Simulation summary

| Formula | Symmetry | Functional | Calculated band gap [eV] | lab value |
|---|---|---|---|---|
| ordered Ba0.25Sr0.75TiO3 | I4mm | an optimally tuned hybrid with spin-orbit coupling | 3.7 | Ba0.25Sr0.75TiO3 (alloy, Pm-3m): band gap = 3.4 eV (film, UV-vis spectrophotometry) |
| Ga3RhN20O56 | P1 | DFT-HSE06 | 3.1 | - |